Calculated properties

Al4Ag2PtIr in P4mm; SevenNet-l3i5 (machine-learned potential); bulk elastic modulus: 115 GPa
La2NOCl in P3m1; DFT-PBEsol; frequency of the lowest Γ-point optical mode (negative values denote imaginary frequencies): 108.3 cm⁻¹
potassium hexachlorocadmate (K4CdCl6) in R-3c, +3% biaxial strain parallel to (0001), zero out-of-plane strain; GW (G₀W₀@r²SCAN); calculated band gap: 6.79 eV
InAl2GaCo3 in C2/m, -1.5% isotropic strain within the (001) plane; DFT-PBEsol; maximum distance from Ga to its first-shell neighbors: 2.482 angstrom; relative change in the (001) interplanar spacing: 1.025 %
Ge5Si2 in R3m; TASK; calculated lowest direct band-gap energy E_dir: 1.021 eV
ordered GaTe0.5Se0.5 in Ima2; DFT-HSE06; calculated band gap: 0.22 eV [expt.: GaTe0.5Se0.5 (alloy, monoclinic, C2/m): band gap = 1.8 eV (nanostructure, photoluminescence)]
Au6PtMg in I4/mmm; AM05; average DOS within approximately ±0.2 eV of the Fermi level: 0.317 states/eV per atom
Ta2SrPb3O9 in P-3m1; DFT (LDA); calculated band gap: 2.43 eV